First-principles data

HSE06 predicts that Cs4AsH [Pmmm] has a mass density of 2.63 g/cm³ and a formation energy ΔEcp relative to the most competing phases of 338 meV atom⁻¹.
HSE06 predicts that the magnesium zinc sulfide Mg4ZnS5 [R3m] has a calculated smallest valence-to-conduction band separation at the same k-point of 3.85 eV, a mass density of 2.42 g/cm³ and a formation energy ΔEcp relative to the most competing phases of 25 meV atom⁻¹.
r2SCAN gives the titanium copper nitride Ti4CuN2 [Cmcm] a mass density of 5.60 g/cm³, a formation energy ΔEcp relative to the most competing phases of 0 meV atom⁻¹, an atomization energy per atom of 5.85 eV/atom and a DOS at the Fermi level of 0.49 per eV per atom.
r2SCAN gives α-LiMgP an atomic volume of 18 A^3/atom.
HSE06 gives BaTa2O6 [Pbam] an atomic volume of 14 A^3/atom.
r2SCAN gives an intermetallic Y12MgCo5(011) slab [Immm] a surface energy per unit area of 1.1 J/m2.
r2SCAN predicts that the calcium vanadium oxide CaV2O4 [I4_1/a] has a formation energy of -2.8 eV/atom.
r2SCAN predicts that the protactinium germanide Pa3Ge [Pm-3m] has a K0 of 114 GPa.
HSE06 gives tetragonal double perovskite Ba2YTaO6 a calculated smallest valence-to-conduction band separation at the same k-point of 5.08 eV and a calculated Eg^SOC of 5.02 eV. In experiments on Ba2YTaO6 (Fm-3m), the band gap is 4.6 eV (powder, diffuse reflectance).
AFQMC on cohesion (against r2SCAN) gives Mg2BN2Br [C2/c] a ΔE_coh (AFQMC − DFT) of -0.02 eV/atom.
r2SCAN gives CuAu-ordered CuInS2 [P-4m2] a shear modulus μ of 27 GPa and a modulus of elasticity of 73 GPa.
r2SCAN predicts that TlBa2CuHgO5 [I4mm] has a calculated electronic band gap of 0.0 eV.